Calculated properties

Q: What does PET-OMAD-S (machine-learned potential) give for wurtzite MgTe (P63mc) (+3% uniaxial strain along [1-100])?
A: The energy relative to the unstrained cell is 3.031 meV/atom and the uniaxial stress, positive in tension is 1.008 GPa.

Task: estimate the PBE+D3 result for SiC3 (Pmm2) (at 4 GPa).
Answer: density of states within about 0.2 eV of the Fermi level 0.054 states/eV per atom

Task: estimate the GGA-PBEsol result for SrHfMo2P6 (Pma2) (+1% biaxial strain in the (001) plane).
Answer: density of states within about 0.4 eV of the Fermi level 0.424 states/eV per atom, energy relative to the unstrained cell 2.462 meV/atom and mean in-plane stress, positive in tension 2.289 GPa

Task: estimate the GGA-PBEsol result for Hf2ZrTi2O10 (R3m).
Answer: volume 10.0 Å³/atom

Task: estimate the r²SCAN result for cubic niobium(IV) carbide.
Answer: density of states within about 0.2 eV of the Fermi level 0.363 states/eV per atom, mean Fermi velocity 8.253 10⁵ m/s, shear modulus (Hill average) 203.1 GPa, Young's modulus (Hill average) 500.4 GPa, elastic constant C11 661.1 GPa and elastic constant C12 136.0 GPa
Experiment gives it a shear modulus of 188 GPa (B1, 300 K), a Young's modulus of 429 GPa (polycrystal, 300 K, nanoindentation), a C11 of 620 GPa (rock salt, single crystal) and a C12 of 200 GPa (rock salt, single crystal).

Q: What does r2SCAN+D3(BJ) give for Al2PAs (R3m) (biaxial ε∥ = -0.5%, (0001) plane)?
A: The calculated band gap is 1.67 eV.

Q: What does GGA-PBE give for TaVO5 (Pm) (at 3 GPa)?
A: The longest distance from Ta to its first shell of neighbours is 2.115 Å and the change in volume is -3.796 %.

Q: What does vdW-DF-C09 give for BaHg2CTe (P3m1)?
A: The calculated band gap is 0.00 eV.

Task: estimate the GLLB-SC result for TaNbO5 (Pmc21).
Answer: calculated band gap 5.12 eV

Q: What does GGA-PBEsol give for Sr2LaTaO6 (Pmm2)?
A: The mean electron mass is 0.51 m_e.

Task: estimate the GGA-PBEsol result for HfMoFe2Sb2 (R3m).
Answer: volume 17.2 Å³/atom

Q: What does GGA-PBEsol give for La2NiZnAs4 (P-4m2) (at 4 GPa)?
A: The lattice constant a is 3.914 Å, the lattice constant c is 10.12 Å, the density is 7.510 g/cm³, the mean distance to the nearest neighbour is 2.673 Å and the mean distance from the As site to its first shell of neighbours is 2.777 Å.